TiIrGe (Pnma): calculated and measured properties

### Band gap
| source | value | notes |
|---|---|---|
| measured | 0 eV | a metal, no gap |
| LDA | 0.00 eV | calculated |
| r²SCAN | 0.00 eV | calculated |
| MS-B86bl | 0.00 eV | calculated |
| mBEEF | 0.00 eV | calculated |
| LDA+SOC | 0.00 eV | calculated |
| LDA (VWN) | 0.00 eV | calculated |
| HSE | 0.00 eV | calculated |
| BEEF-vdW | 0.00 eV | calculated |
| GGA-PBEsol | 0.00 eV | calculated |
| HSE12 | 0.00 eV | calculated |
| r2SCAN+SOC | 0.00 eV | calculated |
| r2SCAN+D3(BJ) | 0.00 eV | calculated |
| r2SCAN+rVV10 | 0.00 eV | calculated |
| HISS | 0.00 eV | calculated |